2H-tungsten diselenide; rVV10; lattice parameter a 3.357 angstrom; lattice parameter c 13.206 angstrom; vs lab value: a = 3.282, c = 12.96 Å (2H hexagonal, quoted from earlier work)
cubic Cu12 S13 Sb4 (space group I-43m); LDA; lattice parameter a 10.065 angstrom; vs lab value: a = 10.34 Å (tetrahedrite)
tetragonal Ag1 Hf1 (space group P4/nmm); rev-vdW-DF2; lattice parameter a 3.416 angstrom; lattice parameter c 6.576 angstrom
cubic lanthana; HSE; lattice parameter a 11.347 angstrom; vs lab value: a = 11.38 Å (bixbyite type)
tetragonal bismuth oxyselenide (space group I4/mmm); r²SCAN+D4; lattice parameter a 3.880 angstrom; lattice parameter c 12.213 angstrom; vs lab value: a = 3.88, c = 12.16 Å (tetragonal layered)
B33 ZrPd; r²SCAN+D4; lattice parameter a 3.359 angstrom; b lattice parameter 10.394 angstrom; lattice parameter c 4.335 angstrom
K4Nb2S11 (space group Pca21); AM05; lattice parameter a 13.406 angstrom; b lattice parameter 7.531 angstrom; lattice parameter c 18.188 angstrom; vs lab value: a = 13.107, b = 7.471, c = 17.966 Å (293 K, diffraction, on the paper's own axes)
antifluorite potassium selenide; MS2; lattice parameter a 7.660 angstrom; vs lab value: a = 7.68 Å (fluorite, X-ray diffraction)